Calculated properties

compound & space group & system & theory & remark & theoretical E$_{g}$ [eV] & experiment \\
\hline
trigonal Nb$_{3}$TiGe$_{2}$Sn$_{2}$ & P3m1 & - & HISS & - & 0.0 & - \\
pyrite-type PbO$_{2}$ & - & +0.5% (001) biaxial strain & r²SCAN & - & 0.0 & unstrained PbO2 (β, P42/mnm): optical gap 1.7 eV \\
triclinic RbCsAs$_{2}$O$_{5}$ & P1 & - & DD-r²SCANH & - & 6.9 & - \\
Sc6InGaN8 & C2 & - & HSE06 & - & 1.9 & - \\
hexagonal Ca$_{9}$Te$_{2}$SeC$_{9}$ & P$\bar{6}$2m & - & r²SCAN & - & 1.2 & - \\
monoclinic Se$_{2}$Cl & C2/m & - & HSE06+D3(BJ) & - & 1.4 & - \\
rhombohedral CuLaO$_{3}$ & - & +1% (0001) biaxial strain & AM05 & - & 0.0 & - \\
rhombohedral CuCo$_{3}$Nb$_{2}$ & R$\bar{3}$m & -1% (10$\bar{1}$0) biaxial strain & HSE06 & - & 0.0 & - \\
monoclinic ordered VRhAs$_{0.75}$P$_{0.25}$ & Pm & same cell size and shape as Nb$_{4}$Rh$_{4}$As$_{3}$P & HSE06 & - & 0.0 & - \\
monoclinic ordered ZnSe$_{0.2}$Te$_{0.8}$ & Cm & +3% axial strain in the [001] direction & HSE06 & - & 1.9 & - \\
rhombohedral ZrCaN$_{2}$ & R$\bar{3}$m & - & vdW-DF3-opt2 & - & 0.4 & - \\
WGe2 & I4/mmm & +1.2% biaxial strain in the (001) plane & r²SCAN & - & 0.0 & - \\
monoclinic Ag$_{2}$Ba$_{3}$Sb$_{4}$ & C2/m & strained +1.5% in shear between [001] and [010] & HISS+SOC & - & 0.0 & - \\
orthorhombic Xe & Fmmm & - & TASK & - & 9.9 & Xe (Fm-3m): band gap 9.28 eV (experimental value quoted from Haensel et al.) \\
trigonal VTi$_{2}$S$_{2}$Se$_{4}$ & P3m1 & same cell size and shape as Nb$_{2}$VS$_{2}$Se$_{4}$ & rev-vdW-DF2 & - & 0.0 & - \\
cubic ordered Hf$_{0.5}$Ti$_{0.5}$Cl$_{3}$ & Fm$\bar{3}$m & - & PBEsol+SOC & - & 0.0 & - \\
rhombohedral Be$_{4}$NaP$_{3}$ & R$\bar{3}$m & same cell size and shape as NaBe$_{4}$As$_{3}$ & HSE06 & - & 1.5 & - \\
triclinic C$_{10}$H$_{9}$N$_{3}$ & P$\bar{1}$ & at 2 GPa & HSE06+D3 & - & 3.5 & - \\
orthorhombic RhCr & Pmma & strained +5.4% in shear between [010] and [001] & LAK & - & 0.0 & - \\
CsRbF4 & P4/mmm & - & HSE06 & - & 0.0 & - \\
tetragonal Cu$_{3}$Pt$_{4}$Co & I4/mmm & - & BLYP & - & 0.0 & - \\
orthorhombic GeCl$_{2}$F$_{2}$ & Fdd2 & - & evGW@r²SCAN & - & 9.8 & - \\
tetragonal Al$_{4}$Ag$_{2}$PtIr & P4mm & +3% [100] uniaxial strain, lateral dimensions fixed & PBEsol & - & 0.0 & - \\
monoclinic Fe$_{2}$PdTe$_{4}$ & C2/m & - & rMS-RPBEl & - & 0.0 & - \\
trigonal Co$_{6}$CAs$_{2}$ & P$\bar{3}$1m & at 10 GPa & PBEsol+DMFT & - & 0.0 & - \\
orthorhombic Al$_{2}$Co$_{3}$Pt$_{3}$ & Pmmm & - & HSE06 & - & 0.0 & - \\
SiSb2Te4 & R-3m & R-3m order with 40% unlike pairs & PBEsol0 & - & 1.1 & - \\
rhombohedral H$_{6}$VO$_{3}$F$_{3}$ & R3m & at 6 GPa & r²SCANh & doubtful & 2.7 & - \\
monoclinic benzene (C6H6) & P21/c & - & DD-r²SCANH & - & 7.1 & - \\
orthorhombic Mn$_{2}$B & Fddd & strained +3.6% in shear between [001] and [100] & SCAN & - & 0.0 & unstrained Mn2B (phase not stated): band gap 0 eV (a metal, no gap) \\
monoclinic PbSnPd$_{6}$In$_{4}$ & C2/m & +1% (100) biaxial strain & GAM & - & 0.0 & - \\
ScHfIrCo & F-43m & -2% biaxial strain in the (110) plane & r²SCAN & - & 0.0 & - \\